| compound | symmetry | case | lab value | theory | remark | result |
|---|---|---|---|---|---|---|
| PdCu2Al3 | No. 123 | - | - | rev-vdW-DF2 | - | E_f -0.42 eV/atom |
| A15 Nb3Sn | No. 223 | +1.6% strain along the [001] axis, no transverse cell relaxation | - | GGA-PBEsol | - | near-Fermi-level density of states (DOS, window half-width ≈ 0.2 eV) 1.352 states/eV per atom; E_strained − E_unstrained 1.433 meV atom⁻¹; tension-positive uniaxial stress 3.091 GPa |
| Ba2PdLi | No. 160 | - | - | TPSS | doubtful: it includes the strain energy of another functional's geometry | E_f -0.26 eV/atom |
| MnTiF6 | No. 225 | -1% strain applied along the [111] axis | - | PBEsol+U | - | mean atomic volume 15.5 Å³/atom |
| B2 NiMn | No. 221 | +3% strain applied along the [111] axis | unstrained NiMn (β, cubic, Pm-3m): a = 2.97 Å (powder, precipitate isolated from aged Fe-Ni-Mn martensite, X-ray diffraction) | r²SCAN | - | unit cell dimension a 2.942 Å; density 7.417 g cm⁻³; average nearest-neighbour interatomic distance 2.528 Å; minimum first-shell distance around Mn 2.528 Å; longest Mn bond length in the first coordination shell 2.607 Å; avg. transverse strain εT -0.528 % |
| ScCuAu3Sn | R3m | - | - | r²SCAN | - | mean atomic volume 18.5 Å³/atom |
| CsRbN3I | P4212 | - | - | GGA-PBEsol | - | polycrystalline transverse sound velocity 1.463 km s⁻¹; Debye temperature (elastic) 160.4 K |
| V2Sn | I4/mmm | at 3 GPa | - | r²SCAN | - | unit cell dimension a 3.235 Å; c 8.822 Å; density 7.936 g cm⁻³; average nearest-neighbour interatomic distance 2.628 Å; minimum first-shell distance around V 2.555 Å; longest V bond length in the first coordination shell 2.812 Å |
| SnSe | No. 11 | at 1.5 GPa | SnSe (Fm-3m) at ambient pressure: volume = 27.27 Å³/atom (diffraction) | LDA | - | mean atomic volume 26.8 Å³/atom |
| Cd2Hg2SeTe3 | P3m1 | - | - | GGA-PBEsol | - | shear modulus (VRH average) 13.32 GPa; polycrystalline Young's modulus (Hill) 36.21 GPa; single-crystal elastic constant C11 61.48 GPa; single-crystal elastic constant C12 36.53 GPa; single-crystal elastic constant C13 29.32 GPa; single-crystal elastic constant C33 73.06 GPa |
| La2OSe2 | No. 72 | - | - | HSE | - | unit cell dimension a 6.632 Å; unit-cell edge length b 12.10 Å; c 6.061 Å; density 6.168 g cm⁻³; average nearest-neighbour interatomic distance 2.644 Å |
| ScO2 | No. 12 | +1.5% strain applied along the [100] axis | - | HSE | - | mean atomic volume 10.5 Å³/atom |
| H2SeCl | No. 1 | at 8 GPa | - | rVV10 | - | unit cell dimension a 3.517 Å; unit-cell edge length b 5.492 Å; c 6.527 Å; density 3.498 g cm⁻³; average nearest-neighbour interatomic distance 1.424 Å; minimum first-shell distance around Cl 1.356 Å |
| Rb2K2CdSb2 | No. 166 | - | - | r²SCAN | - | minimum optical phonon frequency ω_min at the Γ point (imaginary modes negative) 24.92 1/cm; average lattice thermal conductivity at room temperature 0.696 W/(m·K); lattice contribution to the thermal conductivity normal to the c axis at room temperature 0.735 W/(m·K); lattice thermal conductivity κL along c at room temperature 0.617 W/(m·K); average lattice thermal conductivity of the isotopically pure crystal at room temperature 0.697 W/(m·K) |
| Ir3Au | R-3m | +2% biaxial strain in the (0001) plane, other dimensions held | - | GGA-PBEsol | without LO-TO splitting | top zone-centre optical mode 195 1/cm |
| VMo5Ge2 | No. 115 | - | - | MACE-MPA-0 (machine-learned potential) | - | single-crystal elastic constant C44 88.50 GPa; ν_VRH 0.317; longitudinal sound speed in the polycrystalline material 6.382 km s⁻¹; polycrystalline transverse sound velocity 3.304 km s⁻¹; Debye temperature (elastic) 446.3 K |